DFT results

rVV10 predicts that TiSn$_3$S$_3$Se$_5$ (Pm) has a volume of 25.0 Å³ per atom.
r²SCAN+rVV10 gives Sc$_2$SbSe (Pnma) a volume of 23.1 Å³ per atom.
r²SCAN+rVV10 gives MgIr4 (I4/m) a volume of 14.3 Å³ per atom.
MACE-MPA-0+D3(BJ) (machine-learned potential) predicts that Mg5BeNiO8 (Immm) has a volume of 9.4 Å³ per atom.
r²SCAN+rVV10 predicts that NiGeP$_3$ (Cc) has a volume of 15.8 Å³ per atom.
r²SCAN+D3(BJ)-ATM predicts that SrNbO$_3$ (Pnma) has a volume of 13.0 Å³ per atom. In the lab, it shows a volume of 13.07 Å³/atom (diffraction).
r2SCAN gives MgAu$_5$Al$_2$ (Cmmm) a volume of 16.7 Å³ per atom.
r2SCAN gives Ni$_3$Sb (Pm-3m) a volume of 12.6 Å³ per atom. When Ni3Sb (Pmmn) is measured, the volume is 13.02 Å³/atom (diffraction).
r²SCAN+rVV10 predicts that CdBr2 (R-3m) has a volume of 28.7 Å³ per atom.
HSE06+D3 predicts that NbSe2Cl2 (P-1) has a volume of 23.9 Å³ per atom. As measured, it has a volume of 23.68 Å³/atom (diffraction).
r²SCAN+SOC predicts that SrMg6Zn4 (P-6m2) has a volume of 21.1 Å³ per atom.
PET-MAD-S 1.6+D3(BJ) (machine-learned potential) gives Li2Y2IBr7 (Cm) a volume of 30.1 Å³ per atom.
PET-OMat-S+D3(BJ) (machine-learned potential) predicts that Sn$_2$GeS$_2$Se$_4$ (C2/m) has a volume of 23.5 Å³ per atom.
PBEsol gives ScZrS (P4/nmm) a volume of 19.5 Å³ per atom.
r2SCAN gives YZr$_2$N$_3$ (I4/mmm) a volume of 12.8 Å³ per atom.
r2SCAN gives BaCuCrTe$_3$ (P2$_1$/m) a volume of 28.8 Å³ per atom.